P6₃/m Nb₃Te₄(101̄0) on a Pm3̄m LiTl(100) substrate by r²SCAN+rVV10 → work of interfacial separation 1.10 J m⁻², closest atomic contact across the interface 2.60 angstrom, work function of Nb₃Te₄ minus that of LiTl 0.893 eV
P3̄m1 platinum ditelluride (0001) on a P4₂/mnm magnesium fluoride (101) substrate by r²SCAN+rVV10 (remark: this method failed a lab check: work of separation) → work of interfacial separation 0.259 J m⁻²
AlP0.25Sb0.75/AlSb on AlP0.25Sb0.75(001) by HSE06 + SOC → barrier height for electrons going from AlP₀.₂₅Sb₀.₇₅ to AlSb 0.174 eV, barrier height for holes going from AlP₀.₂₅Sb₀.₇₅ to AlSb -0.267 eV, calculated bandgap of AlP₀.₂₅Sb₀.₇₅ 1.35 eV, calculated bandgap of AlSb 1.26 eV
WSi₂N₄/molybdenum ditelluride van der Waals heterostructure by r²SCAN+rVV10 with HSE06 band edges (remark: this method failed a lab check: barrier for holes) → barrier height for holes going from MoTe₂ to WSi₂N₄ 0.657 eV
I4̄2m Cu₂HgSiTe₄(001) on a P4₂/ncm gold(I) bromide (001) substrate by r²SCAN+rVV10 → work of interfacial separation 0.303 J m⁻², closest atomic contact across the interface 2.86 angstrom, interfacial dipole energy 0.601 eV
interface of aluminum arsenide with AlAs₀.₆₈₇₅Sb₀.₃₁₂₅ on AlAs(001) by HSE06 + SOC → barrier height for electrons going from AlAs to AlAs₀.₆₈₇₅Sb₀.₃₁₂₅ -0.0407 eV, barrier height for holes going from AlAs to AlAs₀.₆₈₇₅Sb₀.₃₁₂₅ -0.629 eV, calculated bandgap of AlAs 1.99 eV, calculated bandgap of AlAs₀.₆₈₇₅Sb₀.₃₁₂₅ 1.32 eV
film of P4/nmm Ta₂Se(001) on I4̄2d copper gallium telluride (110) by r²SCAN+rVV10 with HSE06 band edges (remark: this method failed a lab check: a barrier's change between two metals on one substrate) → φ_Bn 0.165 eV, φ_Bp 1.03 eV
F4̄3m aluminum arsenide (110) on a Pnma yttrium scandate (001) substrate by r²SCAN+rVV10 → work of interfacial separation 2.03 J m⁻², closest atomic contact across the interface 1.83 angstrom, interfacial dipole energy 1.72 eV
Im-3m Fe(110) on Fm-3m Rb2Se(110) by r²SCAN+rVV10 → closest atomic contact across the interface 2.51 angstrom, interfacial dipole energy 3.40 eV
hafnium diselenide/MoTeS van der Waals heterostructure by HSE06 with r²SCAN's spin-orbit shift → calculated bandgap of MoTeS 1.49 eV, calculated bandgap of HfSe₂ 1.13 eV
P4/mcc niobium tetratelluride (111) on a P6/mmm tantalum diboride (0001) substrate, coincidence cell 2 by r²SCAN+rVV10 → work of interfacial separation 2.67 J m⁻², closest atomic contact across the interface 2.74 angstrom, work function of NbTe₄ minus that of TaB₂ -0.465 eV
lanthanum oxychloride/mercuric iodide van der Waals heterostructure by r²SCAN+rVV10 with HSE06 band edges → barrier height for electrons going from HgI₂ to LaOCl 1.76 eV
tin(100)/zirconium silicate (100) stack by r²SCAN+rVV10 with HSE06 band edges → φ_Bn 1.95 eV
Ni2GaO2(BO3) (Pbam) by r²SCAN+U → mean atomic volume 9.3 Å³ per atom [measured: volume 9.27 Å³/atom (diffraction)]
palladium(001)/Hf-terminated strontium hafnate (101) stack by r²SCAN+rVV10 with HSE06 band edges → φ_Bn 3.24 eV
zinc(0001)/tetragonal zirconia-structured zirconia(101) stack by r²SCAN+rVV10 (remark: this method failed a lab check: a work of adhesion's change between two substrates) → work of separation (WoS) 0.600 J m⁻², metal–substrate work of adhesion W_a (not exceeding 2σ_metal) 0.599 J m⁻², Young's contact angle 87.8 degrees